Calculated properties

Hg2CuBS4 in I-4, #82
functional: DD-RSH-CAM with spin-orbit coupling
calculated band gap: 1.49 eV

MgO in P63/mmc
functional: HSE06 hybrid DFT
calculated E_g^dir: 5.94 eV
measured: MgO (Fm-3m): band gap 7.8 eV